Simulation summary

- Sr2PbHfO6 (P4/mmm, no. 123), at a pressure of 8 GPa: r2SCAN meta-GGA mean atomic volume 13.8 A^3/atom
- ZnInAlO4 (Imma, no. 74), -3% strain applied along the [010] axis: r2SCAN meta-GGA mean atomic volume 10.9 A^3/atom
- Li3Ag (Fm-3m, no. 225): BLYP mean atomic volume 16.9 A^3/atom
- InAl5Sb6 (C222, no. 21), +2.4% strain applied along the [100] axis: DFT (PBEsol) mean atomic volume 30.4 A^3/atom
- Ba2SrTi3O9 (Cmmm, no. 65), -2.4% strain applied along the [010] axis: MACE-MPA-0+D3(BJ) (machine-learned potential) mean atomic volume 12.4 A^3/atom
- Cs2Zn3N2Te (P6/mmm, no. 191): AM05 mean atomic volume 29.5 A^3/atom
- fluorite zirconium(IV) oxide: DFT (PBEsol) (remark: doubtful) mean atomic volume 10.8 A^3/atom [lab value: volume 11.34 Å³/atom (diffraction)]
- TiV3O8 (Cm, no. 8), (001) biaxial strain, ε = -3.6%: r2SCAN meta-GGA mean atomic volume 11.1 A^3/atom